Computed values

Formula  Space group  System  Functional  Theoretical band gap [eV]  experimental value
SnGeO4  I-4m2  -  HSE06@PBE  3.03  -
cubic Li3Sb  -  -  HSE06@PBE  1.22  band gap = 1.25 eV (β)
LiMgP  F-43m  on the lattice of LiMgAs  SCAN  1.98  unstrained LiMgP (cubic MgAgAs type (C1b, half-Heusler), F-43m): band gap = 2.3 eV (powder, 300 K, UV-Vis diffuse reflectance)
Mo2AlN  P63/mmc  -  PBEsol  0.00  -
Mg3SrO4  Pm-3m  -  PBE  2.10  -
hcp Y  P6_3/mmc  biaxial ε∥ = +1%, (0001) plane  PBEsol  0.00  unstrained Y (α, P63/mmc): band gap = 0 eV (a metal, no gap)
Pt  Fm-3m  -0.8% uniaxial strain along [110]  LDA  0.00  unstrained Pt (Fm-3m): band gap = 0 eV (a metal, no gap)
PdK2C2  P-3m1  +1.5% uniaxial deformation along [0001], cell otherwise fixed  HSE06@PBE  2.42  PdK2C2 (P-3m1): optical gap = 2.55 eV (at the absorption edge's inflection point, at an unstated temperature, by diffuse reflectance, on a powder)